Computed values

chalcopyrite BeGeN2 (+0.8% (001) biaxial strain) was studied in HSE06, where its calculated E_gap equals 4.47 eV. Experiment gives unstrained BeGeN2 (Pmc21) a band gap of 4.9 eV (powder, diffuse reflectance).